monoclinic Ga4InSb5 (space group No. 8) / SevenNet-l3i5 (machine-learned potential) / formation energy: -0.13 eV/atom
AsSbSeTe2, sheet / HSE (remark: doubtful) / electron affinity χ: 4.24 eV
orthorhombic V10Lu9Ge10 (space group No. 71) / GGA-PBE / mean atomic volume: 18.3 Å³/atom
trigonal GaIn3Cu4O8 (space group No. 164), +0.75% biaxial strain parallel to (0001) / MACE-MPA-0 (machine-learned potential) / strain energy per atom: 0.863 meV/atom / mean in-plane normal stress in the tension-positive convention: 1.327 GPa
tetragonal InAgI2 (space group No. 140) / BLYP / calculated minimum direct band gap: 0.959 eV
tetragonal Al2GaScN4 (space group No. 111), shear strain of +1.5% between the [001] and [100] directions / GGA-PBEsol (remark: doubtful) / harmonic mean of the directional hole effective masses: 2.381 m_0
hexagonal Nb3TaN4 (space group No. 187), +1% biaxial strain parallel to (10-10) / MACE-MPA-0 (machine-learned potential) / strain energy per atom: 4.389 meV/atom / mean in-plane normal stress in the tension-positive convention: 6.411 GPa
monoclinic NiNaO2 / r²SCAN (remark: not the ground state) / largest local spin magnetic moment μ_spin: 0.844 μB [experiment: ordered moment 1 μB (monoclinic Jahn-Teller distorted layered structure, powder, for Ni, neutron diffraction)]
InSbSTe2, sheet / GGA-PBE (remark: doubtful) / electron affinity χ: 5.31 eV
orthorhombic Al4P3As (space group No. 38), -3.6% biaxial strain parallel to (001) / GGA-PBE / mean atomic volume: 20.7 Å³/atom
MoW2S6, sheet, uniaxially strained in-plane by +2.4%, normal to a shortest lattice vector, remaining dimensions unchanged / GGA-PBE / strain energy per atom: 7.306 meV/atom / in-plane uniaxial stress (+ tensile, − compressive): 3.250 N/m
Ni2GaAs (space group Pmc21), +2% biaxial strain in the (001) plane, other dimensions held / GGA-PBEsol / average nearest-neighbour interatomic distance: 2.352 Å / shortest bond length from Ga to its first coordination sphere: 2.387 Å / longest center-to-vertex distance in the Ga coordination polyhedron: 2.546 Å
stishovite (SiO2) (space group P42/mnm) / GGA-PBE / total energy with respect to the P213 structure: 191.1 meV/atom
tetragonal AsGa2AlN4 (space group No. 115), pressurized to 12 GPa / GGA-PBEsol / lattice parameter a: 3.136 Å / length of lattice vector c: 9.237 Å / crystal density: 5.435 g/cm^3 / average nearest-neighbour interatomic distance: 1.919 Å / shortest bond length from As to its first coordination sphere: 2.105 Å / longest center-to-vertex distance in the As coordination polyhedron: 2.105 Å
trigonal Al3In3N5P (space group No. 156), under biaxial strain of +1.5% in the (0001) plane, other dimensions fixed / PET-MAD-S 1.6 (machine-learned potential) / strain energy per atom: 6.296 meV/atom / mean in-plane normal stress in the tension-positive convention: 4.495 GPa
rhombohedral PbSiCSn (space group No. 160), pressurized to 3 GPa / GGA-PBE / lattice parameter a: 3.289 Å / length of lattice vector c: 51.78 Å / crystal density: 7.518 g/cm^3 / average nearest-neighbour interatomic distance: 2.375 Å
tetragonal Pb2NaCsCl6 (space group No. 123) / PET-OMat-S+D3(BJ) (machine-learned potential) / softest optical mode frequency at q = 0 (negative if unstable): 16.90 cm⁻¹
orthorhombic HfSiO4 (space group No. 46), pressurized to 3 GPa / r²SCAN / mean atomic volume: 18.5 Å³/atom [experiment: HfSiO4 (I41/amd) at ambient pressure: volume 10.73 Å³/atom (diffraction)]
tetragonal CuLaSbO (space group No. 129) / LDA / density of states within about 0.2 eV of the Fermi energy: 0.325 states/eV per atom
rhombohedral PbCu2SiO6 (space group No. 146) / GGA-PBEsol / mean atomic volume: 10.3 Å³/atom
orthorhombic SnGeSc4Te8 (space group No. 21), under biaxial strain of +3% in the (001) plane, other dimensions fixed / GGA-PBE (remark: doubtful) / strain energy per atom: 15.61 meV/atom
monoclinic ZrCS (space group No. 12), under biaxial strain of +2% in the (001) plane, other dimensions fixed / AM05 / density of states within about 0.2 eV of the Fermi energy: 0.223 states/eV per atom
FeRuCSe, sheet, same cell size and shape as RuFeCTe / GGA-PBEsol / work function φ: 4.83 eV
VZn2Al (space group P4/mmm), -3% biaxial strain in the (100) plane, other dimensions held / GGA-PBE / average nearest-neighbour interatomic distance: 2.642 Å / shortest bond length from V to its first coordination sphere: 2.642 Å / longest center-to-vertex distance in the V coordination polyhedron: 2.682 Å
tetragonal GaIn4PAs4 (space group No. 107) / BLYP / density of states within about 0.2 eV of the Fermi energy: 0.576 states/eV per atom
GeO2 (space group R32) / HSE06@PBE / calculated energy gap: 5.01 eV [experiment: GeO2 (rutile, P42/mnm): band gap 4.6 eV (single crystal, spectroscopic ellipsometry)]
rhombohedral TlLuSSe (space group No. 160) / PW91 / harmonic mean of the directional hole effective masses: 0.291 m_0
hexagonal V4C3Si (space group No. 194) / GGA-PBEsol / crystal density: 5.617 g/cm^3 / average nearest-neighbour interatomic distance: 2.088 Å / lattice parameter a: 2.905 Å / length of lattice vector c: 21.67 Å / average distance from the V site to its first coordination shell: 2.040 Å
tetragonal Sc2LaS4Cl (space group No. 123) / GGA-PBEsol / elastic stiffness c13: 38.26 GPa / elastic stiffness c33: 77.18 GPa / elastic stiffness c44: 7.30 GPa / Poisson's ratio (Hill): 0.376 / longitudinal sound velocity v_l (polycrystalline): 5.251 km s⁻¹ / shear sound speed (polycrystalline): 2.340 km s⁻¹
tetragonal Bi4Au2YLu (space group No. 99) / GGA-PBE / mean atomic volume: 26.3 Å³/atom
rhombohedral VCl3 (space group No. 148) / rSCAN / largest local spin magnetic moment μ_spin: 1.765 μB
orthorhombic Ga4P2AsSb (space group No. 38), +1.5% [100] uniaxial strain / SevenNet-0 (machine-learned potential) / mean atomic volume: 23.4 Å³/atom